* (111)-oriented L12 La3In surface (Pm-3m), 5.9 Å film: PET-OMat-S (machine-learned potential) surface energy γ 0.6 J m-2
* SnPt2SSe5 (Cm): PBE+D3(BJ) cell parameter a 19.53 Å, cell parameter along the b axis 3.765 Å, lattice constant c 5.190 Å, ρ 8.143 g/cm^3, mean NN distance 2.512 Å, lattice angle β of the conventional cell 90.36 deg
* NbWTe4, 2D slab: WC (remark: doubtful) density of states within about 0.4 eV of the Fermi energy 0.566 states/eV per atom
* Al5PAs3Sb (R3m): LDA computed largest Eg near the Fermi energy 0.447 eV, computed occupied-unoccupied gap 0.447 eV
* (100)-oriented NbVO5 surface (Pmn2_1), 3.7 Å film: PBE VBM depth below vacuum 7.0 eV
* PdSn (Pnma): PET-OMAD-S (machine-learned potential) volume per atom 19 Å³ per atom; vs experiment: volume = 18.74 Å³/atom (diffraction)
* InGa5P3Sb3 (Cm): LDA (remark: doubtful: it includes the strain energy of another functional's geometry) enthalpy of formation -0.2 eV atom⁻¹
* Ni3Cu3Sn2 (Pm), Cd substituting for Sn (site 2 of 2), 25% Cd: PBEsol density of states within about 0.4 eV of the Fermi energy 0.545 states/eV per atom
* CuNbO3 (R-3c): PBE (remark: doubtful: it includes the strain energy of another functional's geometry) enthalpy of formation -1.9 eV atom⁻¹
* WGeSi (I4mm), (110) surface, 13.8 Å film: PBE (remark: doubtful: it includes the strain energy of another functional's geometry) surface energy γ 1.9 J m-2
* Pt3PdSi4 (Pm), Ge at the Si position (site 3 of 4), 1 in 16: PBEsol cell parameter a 5.576 Å, cell parameter along the b axis 3.588 Å, lattice constant c 5.954 Å, average nearest-neighbor distance at the 8-coordinate dopant site 2.643 Å, volume change per atom 0.598 %
* (001)-oriented B27-TiB surface, 4.5 Å film: PBE (remark: doubtful: it includes the strain energy of another functional's geometry) surface energy γ 3.0 J m-2